V4TaSi (#65)
functional: r2SCAN
atomic volume: 14 Å^3/atom

ordered In0.5Ga0.5S0.75Se0.25 (#8), atomically thin sheet, 1-layer
functional: PET-MAD-S 1.6+D3(BJ) (machine-learned potential)
energy of cleavage: 0.3 J/m²

PdMnO4 (#12), atomically thin sheet, 1-layer
functional: rVV10
remark: not the ground state
maximum spin magnetic moment on a single atom: 2.591 μ_B

NiPt2TiZr2Ge3 (#44)
functional: r2SCAN+rVV10
direction-averaged hole mass m_h (harmonic mean): 0.498 m₀
ΔH_mix relative to Ti3Pt2NiGe3 (Imm2) and Zr3Pt2NiGe3 (Imm2): 14.86 meV/atom

Co3Ni (P63/mmc), (10-10) surface, 8.5 Å film
functional: LDA
remark: doubtful: it includes the strain energy of another functional's geometry
specific surface energy: 3.2 J/m²

Ru2PtGa4 (I4/mmm), Ni substituting for Pt, 1 in 4
functional: r2SCAN
lattice parameter along the a axis: 5.912 Å
c-axis lattice parameter: 5.999 Å
doped-site bond distance d_avg, averaged over the 8 nearest neighbours: 2.476 Å
change in cell volume per atom: -1.530 %

TiCsO6I(11-20) (#149), t_film = 10.4 Å
functional: vdW-DF2
remark: doubtful: it includes the strain energy of another functional's geometry
specific surface energy: 0.5 J/m²

FeMnB2(010) (#38), t_film = 7.2 Å
functional: HSE06
work function: 4.0 eV

AgPd4 (#166), neutral Pd vacancy (V_{Pd}) (next to 12 Pd), 35-atom supercell, Pd-rich conditions
functional: r2SCAN
E_f: 1.3 eV

1T-SnSe2, Sn-site Pd (Pd_{Sn}), substitution level 1/9
functional: GW (G0W0@r2SCAN)
calculated max. energy gap near E_F: 1.445 eV
calculated HOMO-LUMO gap: 1.445 eV
observed: undoped SnSe2 (1T layered hexagonal (trigonal), P-3m1): band gap 1.0 eV (optical absorption)

Pd3Sb2S2 (#199), neutral Sb antisite on the S site (Sb_{S}), 28-atom cell, μ_i = μ_i(pure element)
functional: PBEsol
E_f: 0.6 eV

SnCdS2(11-20) (#186), t_film = 4.0 Å
functional: r2SCAN
EA: 3.3 eV